TaNi2Al3 (P4/mmm) / r2SCAN / shear modulus: 90.9 GPa / Young's modulus: 232 GPa / Poisson ratio: 0.28 / density: 7.90 g/cm³ / hydrostatic bulk modulus: 174 GPa / universal anisotropy index: 0.89
triclinic TeSe$_{2}$ (P1) / r2SCAN+rVV10 / shear modulus: 9.4 GPa / Young's modulus: 24.3 GPa / Poisson ratio: 0.29 / density: 5.18 g/cm³ / hydrostatic bulk modulus: 17.8 GPa / universal anisotropy index: 2.0
rhombohedral Ga$_{4}$Ni$_{2}$CoY (R$\bar{3}$m) / r2SCAN / shear modulus: 57.3 GPa / Young's modulus: 148 GPa / Poisson ratio: 0.29 / density: 7.51 g/cm³ / hydrostatic bulk modulus: 114 GPa / universal anisotropy index: 1.9
monoclinic Ag$_{3}$OF (C2/m) / r2SCAN / shear modulus: 10.7 GPa / Young's modulus: 30.8 GPa / Poisson ratio: 0.43 / density: 8.00 g/cm³ / hydrostatic bulk modulus: 76.9 GPa / universal anisotropy index: 1.2
monoclinic TlH$_{2}$F$_{10}$As (P2$_{1}$/c) / r2SCAN+rVV10 / shear modulus: 9.3 GPa / Young's modulus: 24.8 GPa / Poisson ratio: 0.34 / density: 4.74 g/cm³ / hydrostatic bulk modulus: 24.2 GPa / universal anisotropy index: 7.0
tetragonal WAlSr$_{2}$O$_{6}$ (I4/mmm) / r2SCAN+U / shear modulus: 91.4 GPa / Young's modulus: 236 GPa / Poisson ratio: 0.29 / density: 6.84 g/cm³ / hydrostatic bulk modulus: 187 GPa / universal anisotropy index: 0.11
hexagonal Sc$_{4}$C$_{2}$BiS (P$\bar{6}$m2) / r2SCAN / shear modulus: 70.3 GPa / Young's modulus: 174 GPa / Poisson ratio: 0.24 / density: 5.41 g/cm³ / hydrostatic bulk modulus: 110 GPa / universal anisotropy index: 0.15
monoclinic SmKP$_{2}$S$_{7}$ (P2$_{1}$/c) / r2SCAN / shear modulus: 12.0 GPa / Young's modulus: 30.7 GPa / Poisson ratio: 0.28 / density: 2.89 g/cm³ / hydrostatic bulk modulus: 22.3 GPa / universal anisotropy index: 0.99
monoclinic NiSiO$_{3}$ (nickel metasilicate) (C2/c) / r2SCAN+U / shear modulus: 60.7 GPa / Young's modulus: 157 GPa / Poisson ratio: 0.29 / density: 4.17 g/cm³ / hydrostatic bulk modulus: 123 GPa / universal anisotropy index: 0.63
cubic ordered Cd$_{0.25}$Zn$_{0.75}$S (P$\bar{4}$3m) / r2SCAN / shear modulus: 29.0 GPa / Young's modulus: 76.7 GPa / Poisson ratio: 0.33 / density: 4.33 g/cm³ / hydrostatic bulk modulus: 73.2 GPa / universal anisotropy index: 0.87
ErPtAs (P63/mmc) / r2SCAN / shear modulus: 48.4 GPa / Young's modulus: 129 GPa / Poisson ratio: 0.33 / density: 12.3 g/cm³ / hydrostatic bulk modulus: 119 GPa / universal anisotropy index: 0.44
tetragonal In$_{4}$PdZr$_{5}$ (P4/mmm) / r2SCAN / shear modulus: 50.4 GPa / Young's modulus: 131 GPa / Poisson ratio: 0.29 / density: 8.01 g/cm³ / hydrostatic bulk modulus: 106 GPa / universal anisotropy index: 0.61
Sc2PdAuGa4 (Amm2) / r2SCAN / shear modulus: 59.5 GPa / Young's modulus: 152 GPa / Poisson ratio: 0.28 / density: 8.15 g/cm³ / hydrostatic bulk modulus: 116 GPa / universal anisotropy index: 0.43
orthorhombic Ga$_{2}$RuLa$_{5}$ (Pbam) / r2SCAN / shear modulus: 17.0 GPa / Young's modulus: 45.5 GPa / Poisson ratio: 0.34 / density: 6.60 g/cm³ / hydrostatic bulk modulus: 45.9 GPa / universal anisotropy index: 0.39
cubic RuWVNb (F$\bar{4}$3m) / r2SCAN / shear modulus: 116 GPa / Young's modulus: 301 GPa / Poisson ratio: 0.30 / density: 11.8 g/cm³ / hydrostatic bulk modulus: 254 GPa / universal anisotropy index: 0.35
CoMn2Se4 (C2/m) / r2SCAN / shear modulus: 30.5 GPa / Young's modulus: 80.3 GPa / Poisson ratio: 0.32 / density: 6.10 g/cm³ / hydrostatic bulk modulus: 73.0 GPa / universal anisotropy index: 0.14
monoclinic InSbSe$_{4}$ (P2/m) / r2SCAN+rVV10 / shear modulus: 17.9 GPa / Young's modulus: 45.4 GPa / Poisson ratio: 0.27 / density: 5.88 g/cm³ / hydrostatic bulk modulus: 26.4 GPa / universal anisotropy index: 3.2
RhPdAs (P4/nmm) / r2SCAN / shear modulus: 43.2 GPa / Young's modulus: 119 GPa / Poisson ratio: 0.38 / density: 10.1 g/cm³ / hydrostatic bulk modulus: 165 GPa / universal anisotropy index: 1.9
tetragonal PtPd$_{2}$Ca$_{3}$ (P4/mmm) / r2SCAN / shear modulus: 25.7 GPa / Young's modulus: 68.2 GPa / Poisson ratio: 0.33 / density: 6.87 g/cm³ / hydrostatic bulk modulus: 66.6 GPa / universal anisotropy index: 0.22
tetragonal PtSr$_{3}$Ba (I4mm) / r2SCAN+rVV10 / shear modulus: 11.6 GPa / Young's modulus: 28.2 GPa / Poisson ratio: 0.22 / density: 4.27 g/cm³ / hydrostatic bulk modulus: 15.9 GPa / universal anisotropy index: 0.33
tetragonal Rh$_{3}$NbTi$_{2}$ (P4/mmm) / r2SCAN / shear modulus: 58.8 GPa / Young's modulus: 162 GPa / Poisson ratio: 0.37 / density: 9.16 g/cm³ / hydrostatic bulk modulus: 214 GPa / universal anisotropy index: 0.71
monoclinic C$_{5}$H$_{3}$CdN$_{5}$O$_{2}$ (P2$_{1}$/c) / r2SCAN+rVV10 / shear modulus: 4.8 GPa / Young's modulus: 13.3 GPa / Poisson ratio: 0.37 / density: 2.50 g/cm³ / hydrostatic bulk modulus: 14.6 GPa / universal anisotropy index: 3.6
tetragonal IrNi$_{2}$Mn (I$\bar{4}$m2) / r2SCAN / shear modulus: 108 GPa / Young's modulus: 278 GPa / Poisson ratio: 0.28 / density: 12.5 g/cm³ / hydrostatic bulk modulus: 214 GPa / universal anisotropy index: 0.79
monoclinic In$_{3}$Cu$_{2}$La$_{3}$ (C2/m) / r2SCAN / shear modulus: 20.6 GPa / Young's modulus: 54.7 GPa / Poisson ratio: 0.33 / density: 7.11 g/cm³ / hydrostatic bulk modulus: 49.5 GPa / universal anisotropy index: 2.5
HfTiCoRh (F-43m) / r2SCAN / shear modulus: 67.5 GPa / Young's modulus: 179 GPa / Poisson ratio: 0.33 / density: 10.4 g/cm³ / hydrostatic bulk modulus: 173 GPa / universal anisotropy index: 0.00
monoclinic Al$_{3}$NiMg (P2$_{1}$/m) / r2SCAN / shear modulus: 46.0 GPa / Young's modulus: 117 GPa / Poisson ratio: 0.28 / density: 3.36 g/cm³ / hydrostatic bulk modulus: 86.6 GPa / universal anisotropy index: 0.75
tetragonal VScGe (P4/nmm) / r2SCAN / shear modulus: 51.3 GPa / Young's modulus: 135 GPa / Poisson ratio: 0.31 / density: 5.48 g/cm³ / hydrostatic bulk modulus: 121 GPa / universal anisotropy index: 6.8
tetragonal Ti$_{5}$Si$_{2}$Te (I4/mcm) / r2SCAN / shear modulus: 96.6 GPa / Young's modulus: 236 GPa / Poisson ratio: 0.22 / density: 5.39 g/cm³ / hydrostatic bulk modulus: 140 GPa / universal anisotropy index: 0.08
rhombohedral CaMnB$_{2}$O$_{6}$ (R$\bar{3}$) / r2SCAN+U / shear modulus: 70.0 GPa / Young's modulus: 179 GPa / Poisson ratio: 0.28 / density: 3.51 g/cm³ / hydrostatic bulk modulus: 128 GPa / universal anisotropy index: 1.8
tetragonal PtIr$_{2}$Rh$_{5}$ (I4/mmm) / r2SCAN / shear modulus: 170 GPa / Young's modulus: 430 GPa / Poisson ratio: 0.26 / density: 16.2 g/cm³ / hydrostatic bulk modulus: 302 GPa / universal anisotropy index: 0.20
Ba3MnTi2O9 (P63mc) / r2SCAN+U / shear modulus: 82.7 GPa / Young's modulus: 205 GPa / Poisson ratio: 0.24 / density: 5.99 g/cm³ / hydrostatic bulk modulus: 132 GPa / universal anisotropy index: 0.16
orthorhombic CuInS$_{2}$ (copper indium sulfide) (Pnma) / r2SCAN / shear modulus: 30.0 GPa / Young's modulus: 79.7 GPa / Poisson ratio: 0.33 / density: 5.15 g/cm³ / hydrostatic bulk modulus: 76.8 GPa / universal anisotropy index: 0.23 [observed: CuInS2 (I-42d): bulk modulus 75 GPa; CuInS2 (roquesite, I-42d): density 4.8 g/cm³ (given as specific gravity)]